First-principles data

| Formula | Symmetry | System | Theory | Remark | Result | measured |
|---|---|---|---|---|---|---|
| BaPbSn2O6 | No. 38 | - | PBE | doubtful | hole conductivity effective mass (directional harmonic mean) 1.413 mₑ | - |
| hcp Cd | P63/mmc | - | PBEsol | - | DOS near EF (about ±0.2 eV) 0.222 states/eV per atom; mean Fermi speed 13.65 10⁵ m/s | - |
| wurtzite BeS | - | - | PBEsol | - | cell volume per atom 14.2 Å3/atom | - |
| Al3SbAs2 | No. 156 | (0001) plane strained biaxially by -1.5% | MACE-MPA-0 (machine-learned potential) | - | elastic strain energy 4.693 meV per atom; mean in-plane normal stress in the tension-positive convention -2.025 GPa | - |
| rock-salt NdS | - | ε = +2.4% along [001], all other strain components zero | PBE | - | calculated band gap Eg 0.00 eV | unstrained NdS (NaCl type, Fm-3m): band gap 0 eV (a metal, no gap) |
| Zr2Mo3C3Sn2 | No. 156 | - | WC | doubtful: it includes the strain energy of another functional's geometry | formation energy 0.47 eV/atom | - |
| ordered Sc0.5In0.5N | No. 166 | (0001) plane strained biaxially by +1% | PBE | - | lowest q = 0 optical phonon frequency ν_opt (minus sign if imaginary) 121.0 cm^-1; average ε∞ 9.387 | - |
| high-temperature clinoenstatite (MgSiO3) | C2/c | -0.75% biaxial strain in the (001) plane | rigid-ion Morse (force field) | - | cell volume per atom 10.9 Å3/atom | unstrained MgSiO3 (Pbca): volume 10.42 Å³/atom (diffraction) |
| TlAg2PS4 | I-42m | - | PBEsol | - | density ρ 5.521 g cm⁻³; mean distance to the closest neighbouring atom 2.320 Å; a-axis lattice constant 6.556 Å; c 8.108 Å; mean bond length between the Tl site and its 8 nearest neighbours 3.256 Å | - |
| Fe4RhCo3 | No. 123 | - | optB88-vdW | - | net spin moment 2.17 μB per atom | - |
| Ta3Mo3C2N | No. 143 | - | SevenNet-l3i5 (machine-learned potential) | - | bulk modulus K 248 GPa | - |
| Ca3Os2MnO9 | No. 63 | - | PBE+U | - | cell volume per atom 12.6 Å3/atom | - |
| WSeTe | - | sheet, -2.4% biaxial strain in its plane | PBEsol | - | ionization energy 4.76 eV | - |
| β-Li3AsO4 | - | - | HSE06@PBE | - | calculated band gap Eg 6.15 eV | - |
| Ti3MoSi2C6 | No. 5 | - | r2SCAN | - | DOS near EF (about ±0.4 eV) 0.433 states/eV per atom | - |
| ordered Ba0.5Ca0.5ZrO3 | No. 38 | - | PBEsol | - | effective mass of electrons 0.66 mₑ | - |
| AgNiAl3 | No. 160 | - | MACE-MPA-0 (machine-learned potential) | - | formation energy -0.07 eV/atom | - |
| ZrMo3N4 | No. 10 | - | RPBE | doubtful: it includes the strain energy of another functional's geometry | formation energy -0.47 eV/atom | - |
| cubic SrSnO3 | Pm-3m | - | SevenNet-0 (machine-learned potential) | - | cell volume per atom 13.9 Å3/atom | SrSnO3 (Pnma): volume 13.13 Å³/atom (diffraction) |
| Nb2O5 | Pbam | at 10 GPa | PBEsol | - | hole conductivity effective mass (directional harmonic mean) 1.658 mₑ | - |
| ordered In0.25Al0.75 | No. 194 | - | PET-OMAD-S (machine-learned potential) | - | formation energy 0.15 eV/atom | - |
| ordered ZnS0.75Se0.25 | No. 6 | - | PBEsol | without LO-TO splitting | highest optical phonon frequency at Γ 333 cm^-1 | - |
| Hf2SnC MAX phase | - | - | PBE | - | density ρ 11.54 g cm⁻³; mean distance to the closest neighbouring atom 2.485 Å; a-axis lattice constant 3.341 Å; c 14.52 Å; mean bond length between the Sn site and its 12 nearest neighbours 3.210 Å | density 11.8 g/cm³, a = 3.321, c = 14.37 Å (211 MAX phase, hexagonal, powder, 300 K, energy-dispersive synchrotron XRD) |
| W7Mo | P-4m2 | -1.6% uniaxial strain along [001] | PBE | - | DOS near EF (about ±0.2 eV) 0.341 states/eV per atom; elastic strain energy 7.305 meV per atom; uniaxial stress (+ tensile, − compressive) -8.849 GPa | - |